DFT results

compound & symmetry & case & theory & theoretical band gap [eV] & lab value \\
\hline
BiSbSe2Te & #166 & nanosheet, 3 monolayers & PBEsol+D3 & 0.4 & bulk BiSbSe2Te (alloy, R-3m): band gap 0.16 eV (300 K, onset of infrared transmittance) \\